Calculations on YCdPSe (P3m1, No. 156) with DD-r²SCANH with spin-orbit coupling yield a calculated band gap of 1.98 eV. With hybrid DFT (HSE06), we obtain for CsCa2Cl5 (P-1, No. 2) a calculated band gap of 6.77 eV. With r²SCAN+rVV10, we obtain for Sr20Ag17Au16 (Cm) a calculated band gap of 0.00 eV. With hybrid DFT (HSE06), we obtain for Gd2Pd2O7 pyrochlore a calculated band gap of 2.47 eV. Calculations on Nb2Sb3S4 (P-1) with r²SCAN+D4 yield a calculated band gap of 0.00 eV. With hybrid DFT (HSE06), we obtain for RbLaTa2O7 (P4/mmm) a calculated band gap of 3.85 eV. Experimentally, it has a band gap of 3.88 eV (powder, diffuse reflectance). Calculations on NaAgAl2Se4 (I-4, No. 82) with r²SCAN+rVV10 yield a calculated band gap of 2.27 eV. Calculations on Bi3TeS2 (P-3m1) with HSE06 with spin-orbit coupling yield a calculated band gap of 0.12 eV. Calculations on TlAgCd2Se4 (I-4, No. 82) with hybrid DFT (HSE06) yield a calculated band gap of 0.57 eV. Calculations on HfPd2Ag2 (Cmmm, No. 65) with DFT-PBEsol yield a calculated band gap of 0.00 eV. With hybrid DFT (HSE06), we obtain for Zn2Mo3O8 (P63mc) (no spin) a calculated band gap of 2.99 eV. Experiment gives Zn2Mo3O8 (P63mc) a band gap of 1.55 eV (single crystal, photoelectrochemical photocurrent spectrum). Calculations on BiVO4 (P3221) with DFT (r2SCAN) yield a calculated band gap of 2.92 eV. With hybrid DFT (HSE06), we obtain for Sr3Al2F12 (Ia-3d, No. 230) a calculated band gap of 9.52 eV. Calculations on GeNb2Mo2S8 (Cmce) (start: r²SCAN) with GW (G0W0@r²SCAN) yield a calculated band gap of 0.98 eV. Calculations on Li2SiTeO6 (R3, No. 146) with r²SCAN+rVV10 yield a calculated band gap of 4.39 eV. Calculations on LiMgSbO4 (P4122, No. 91) with DFT (r2SCAN) yield a calculated band gap of 3.52 eV.